Calculated properties

[GGA-PBE] Ru2GeSi (Pmn21), (100) surface, 8.9 Å film: work function Φ = 4.51 eV
[r²SCAN] SnSiGe2 (P3m1), Sb substituting for Ge (site 1 of 6), 1 in 18 (remark: doubtful: it includes the strain energy of another functional's geometry): energy of substitution = 0.61 eV
[HSE] Cd3Hg3STe5 (Cm): theoretical maximum bandgap in the neighbourhood of the Fermi energy = 0.498 eV, theoretical gap between the highest occupied and lowest unoccupied levels = 0.498 eV
[GGA-PBEsol] Sb (antimony), (0001) surface slab, roughly 7 Å in thickness, outermost Sb sites occupied by Bi: theoretical bandgap energy = 0.00 eV
[GGA-PBE] rutile-type ruthenium dioxide(001) surface, film thickness 10.8 Å: work function Φ = 4.36 eV [lab value: RuO2 (P42/mnm): work function 4.8 eV]
[PBE0@PBE] Bi5SbTe9 (Cm), two-dimensional (2D) nanosheet, 1L: E_vac − E_VBM = 5.77 eV
[GGA-PBE] wurtzite ZnO (P63mc), (10-10) surface, 11.2 Å film (remark: doubtful: it includes the strain energy of another functional's geometry): surface energy = 0.91 J/m2
[GGA-PBEsol] vanadium dioxide(R), (100)-oriented surface, film thickness 4.5 Å: DOS within ~0.2 eV of EF = 0.388 states/eV per atom, spin polarisation of the electronic states near the Fermi level = 97.09 %, largest single-site spin moment (m_max) = 1.020 Bohr magnetons
[r²SCAN] MgCuAl2, (001) surface slab, roughly 14 Å in thickness, outermost Al sites occupied by Cd: work function Φ = 4.04 eV
[SevenNet-l3i5+D3(BJ) (machine-learned potential)] ordered W0.25Mo0.75SeS0.5Te0.5 (Pm): E_form = -0.61 eV/atom
[vdW-DF-C09] NaSbTe2 (R-3m), V(Sb)⁰ center, 28 atoms/cell: theoretical maximum bandgap in the neighbourhood of the Fermi energy = 1.157 eV, theoretical gap between the highest occupied and lowest unoccupied levels = 0.000 eV [lab value: undoped NaSbTe2 (alloy, Fm-3m): band gap 0.47 eV]
[optB88-vdW] Au (Im-3m), (110) surface, 11.5 Å film: DOS within ~0.2 eV of EF = 0.304 states/eV per atom
[GGA-PBE] CaCoAuAl9 (P-6m2), Si(Al) center (10-fold site), 1 in every 18 substituted: DOS within ~0.4 eV of EF = 0.382 states/eV per atom
[PBEsol+D3(BJ)] ordered Ga0.25Al0.75N (P-43m), O(N) center, 1 in every 16 substituted (remark: doubtful: it includes the strain energy of another functional's geometry): energy of substitution = -0.63 eV
[DFT-LDA] InGa2Al3N6 (P31m): V/N = 11.3 Å³/atom
[GGA-PBE] KNaTeO3 (P3) (remark: doubtful: it includes the strain energy of another functional's geometry): E_form = -1.47 eV/atom
[PBE0] tetragonal zirconium oxysulfide(101) surface, film thickness 9.3 Å: theoretical smallest valence-to-conduction band gap at the same k-point = 2.969 eV
[GGA-PBE] MnCoPdNi(110) surface (Pmm2), film thickness 8.6 Å: theoretical bandgap energy = 0.00 eV
[DFT-LDA] ZnCdIn4O8 (F-43m): CBM effective mass = 0.17 m_0
[GGA-PBE] Si3CGe2 (I-4m2), neutral C vacancy, 30-atom cell: DOS within ~0.4 eV of EF = 0.208 states/eV per atom
[r²SCAN] Rb2CdCl4 (I4/mmm), (100) surface, 10.4 Å film (remark: doubtful: it includes the strain energy of another functional's geometry): surface energy = 0.18 J/m2
[rVV10] r-boron nitride (R3m), two-dimensional (2D) nanosheet, 1L: E_vac − E_VBM = 5.83 eV
[DFT-LDA] ZrN (zirconium nitride) (P63/mmc), V(Zr)⁰ center, 36 atoms/cell: avg. 1NN radial relaxation around the defect (+ outward, − inward) = 0.105 angstrom, maximum change in position of a host atom = 0.108 angstrom
[GGA-PBEsol] MnP-type nickel monosilicide: DOS within ~0.4 eV of EF = 0.287 states/eV per atom
[DFT-LDA] AlVC2 (P63mc), Pb(Al) center, 1 in every 8 substituted (remark: doubtful): total magnetic moment per cell = 0.494 Bohr magnetons, largest single-site spin moment (m_max) = 0.075 Bohr magnetons
[HSE] GaAl2B2N5 (R3m), Si(B) center (site 2 of 2), 25% Si-doped: theoretical gap between the highest occupied and lowest unoccupied levels = 0.000 eV
[r²SCAN+rVV10] ordered W0.5Mo0.5STe (P-6m2), H(i)⁰ center, 24-atom supercell, referenced to the pure elements (remark: doubtful: it includes the strain energy of another functional's geometry): defect formation energy = 0.41 eV
[GGA-PBE] Ni3Sn2 (Pnma), (001) surface, 16.4 Å film: average nearest-neighbour interatomic distance = 2.544 angstrom, z_max − z_min of the slab's atomic positions = 14.88 angstrom, smallest interatomic separation = 2.445 angstrom
[r²SCAN] CuAl7 (C2/m): DOS within ~0.4 eV of EF = 0.351 states/eV per atom
[SevenNet-l3i5 (machine-learned potential)] PdNiGeSi (Pmn21), (100) surface, 6.9 Å film: surface energy = 1.17 J/m2
[r²SCAN] CoPtAl2 (P4/mmm): DOS within ~0.4 eV of EF = 0.282 states/eV per atom, spin polarisation of the electronic states near the Fermi level = 20.77 %, largest single-site spin moment (m_max) = 1.005 Bohr magnetons
[GGA-PBE] eta-AuSn4 (Ccce), (001) surface, 6.6 Å film: average nearest-neighbour interatomic distance = 2.741 angstrom, z_max − z_min of the slab's atomic positions = 4.789 angstrom, smallest interatomic separation = 2.725 angstrom